Simulation summary

formula & symmetry & system & functional & remark & result & experiment \\
\hline
Zn2PN3 & Cmc21 & Ge substituting for P, 1 in 6 & DFT-HSE06 & doubtful & total spin moment ms of the cell 0.250 μB; highest spin magnetic moment among all atomic sites 0.028 μB & - \\
Ca2 Ga2 Mg2 Sr1(11-20) surface & R-3m & thickness t = 4.8 Å & r2SCAN+SOC & - & electron work function 2.96 eV & - \\
La1 Mg4 Sr3 & P4/mmm & - & DFT-r2SCAN & - & calculated bandgap energy 0.00 eV & - \\
Nb2 O8 Ti1 Zn1 & P2 & Ti_Nb (q = 0) defect (6-fold site), 24 atoms per supercell & DFT-r2SCAN & - & calculated largest Eg near the Fermi energy 2.084 eV; calculated gap between the highest occupied and lowest unoccupied levels 0.839 eV & - \\
Ge6 Mo1 V2(001) surface & C222 & thickness t = 13.2 Å & HSE12s & - & electronic density of states near the Fermi level (within about 0.2 eV) 0.239 states/eV per atom; near-EF spin polarization -56.58 %; highest spin magnetic moment among all atomic sites 2.502 μB & - \\
Cu5 Pt1 Zn6(001) surface & Immm & thickness t = 11.5 Å & DFT-PBEsol & - & electronic density of states near the Fermi level (within about 0.2 eV) 0.351 states/eV per atom & - \\
H1 K1 Se1 & Cc & - & DFT-PBEsol & - & unit cell dimension a 6.913 Å; length of lattice vector b 6.789 Å; c 8.755 Å; density 1.935 g/cc; mean nearest-neighbor separation 2.081 Å; mean Se NN distance 1.486 Å & - \\
Ge3 Pt6 Si1 & Amm2 & - & DFT-PBEsol & without LO-TO splitting & highest Γ-point phonon frequency 347 cm-1 & - \\
sodium tin bromide & Cmc21 & - & r2SCAN+rVV10 & - & unit cell dimension a 4.258 Å; length of lattice vector b 20.44 Å; c 7.258 Å; density 4.011 g/cc; mean nearest-neighbor separation 2.852 Å; average interlayer distance d 10.22 Å & - \\
zircon lutetium orthovanadate & - & Pd_V defect, 1 out of 6 & optB88-vdW & - & total spin moment ms of the cell 1 μB; highest spin magnetic moment among all atomic sites 0.370 μB & - \\
Cu1 Ni3 Rh1 Ta1 & R3m & - & DFT-r2SCAN & - & formation energy from the elements -0.24 eV atom⁻¹ & - \\
As1 La2 Se1 & I41/amd & V_Se (q = 0) defect, 32 atoms per supercell & DFT-r2SCAN & - & electronic density of states near the Fermi level (within about 0.4 eV) 0.461 states/eV per atom & - \\
In1 Pd2 Tm2(100) surface & P4/mbm & thickness t = 3.8 Å & DFT-PBEsol & - & surface formation energy 1.19 J m⁻² & - \\
Co3 Cu2 Ni2 Ru1 & P-1 & - & vdW-DF2 & - & net magnetic moment μ 0.69 Bohr magnetons per atom & - \\
B2 Co9 Si4 & I-42m & V_Co (q = 0) defect (4-fold site), 30 atoms per supercell & DFT-PBEsol & - & electronic density of states near the Fermi level (within about 0.4 eV) 0.864 states/eV per atom; near-EF spin polarization -7.36 %; total spin moment ms of the cell 2.708 μB; highest spin magnetic moment among all atomic sites 0.305 μB & - \\
Au2 Mg1 Sc3 & Pmc21 & In_Mg defect, 1 out of 4 & DFT-r2SCAN & - & electronic density of states near the Fermi level (within about 0.4 eV) 0.608 states/eV per atom & - \\
Sn5 Sr1 Te6(010) surface & C2/m & thickness t = 20.2 Å & DFT-HSE06 & - & VBM depth below vacuum 4.96 eV & - \\
Fe3Co5 & R-3m & Ga substituting for Co (next to 8 Co), 1 in 20 & DFT-PBEsol & - & electronic density of states near the Fermi level (within about 0.4 eV) 0.886 states/eV per atom; near-EF spin polarization -60.62 %; highest spin magnetic moment among all atomic sites 2.759 μB & - \\
As1 K4 Li2 Sb1 & Amm2 & - & DFT-PBEsol & - & density 2.365 g/cc; mean nearest-neighbor separation 2.982 Å; unit cell dimension a 6.071 Å; length of lattice vector b 10.24 Å; c 8.289 Å; mean interatomic distance between lithium and its 3 nearest neighbouring atoms 2.683 Å & - \\
Ba2 Pd1 Sr3(100) surface & Immm & thickness t = 8.8 Å & HSEsol & - & electronic density of states near the Fermi level (within about 0.2 eV) 0.733 states/eV per atom & - \\
Ca2 Cr1 Nb1 O6(010) surface & P21/c & thickness t = 8.2 Å & r2SCAN+rVV10 & not the ground state & EA 3.57 eV & - \\
In6NPAs4 & Pm & - & DFT-PBEsol & - & calculated gap between the highest occupied and lowest unoccupied levels 0.000 eV & - \\
iron(III) antimonate & Cmmm & - & DFT (LDA) & - & net magnetic moment μ 0.75 Bohr magnetons per atom & - \\
Ge2 Ni2 Pd1 Pt1 & P4mm & Si_Ge defect (next to 4 Ni, 1 Pd and 4 Pt), 1 out of 8 & r2SCAN+SOC & - & electronic density of states near the Fermi level (within about 0.4 eV) 0.231 states/eV per atom & - \\
Bi2 Ca1 Mg1 Rb2 & P-4m2 & Rb_Ca (q = 0) defect, supercell size: 24 atoms, reference: pure elements & r2SCAN+D3(BJ) & - & energy of formation 2.73 eV & - \\
Ca2 H6 Ru1 & Fm-3m & Sc_Ca defect, 1 out of 8 & DFT-HSE06 & - & calculated largest Eg near the Fermi energy 3.634 eV; calculated gap between the highest occupied and lowest unoccupied levels 0.000 eV & - \\
Fe1 Ni2 & P-62m & - & EAM (force field) & without LO-TO splitting & highest Γ-point phonon frequency 461 cm-1 & - \\
Na1 Pr1 S2(11-20) surface & R-3m & thickness t = 4.1 Å & DFT-PBEsol & - & net magnetic moment μ 0.50 Bohr magnetons per atom & - \\
Rh3 Ru1 & Pm-3m & V_Ru (q = 0) defect, Rh-rich environment, 32 atoms per supercell & MS-PBEl & doubtful: it includes the strain energy of another functional's geometry & energy of formation 1.44 eV & - \\
Au4 Ba2 Ge3 Zn1 & P-4m2 & Sb_Ge defect (4-fold site), doped with 16.7% antimony & DFT-r2SCAN & - & unit cell dimension a 4.657 Å; c 10.66 Å; average bond length at the dopant site (4 nearest neighbors) 2.801 Å; relative variation of the volume per atom 1.985 % & - \\
Br1 K3 O1(100) surface & P4/mbm & thickness t = 7.3 Å & DFT-HSE06 & - & calculated smallest direct gap 1.978 eV & - \\
Nb1 Ni3 & P63/mmc & - & PET-OMat-S (machine-learned potential) & - & volume per atom 12.4 Å³ per atom & Nb1 Ni3 (Pmmn): volume = 12.44 Å³/atom (diffraction) \\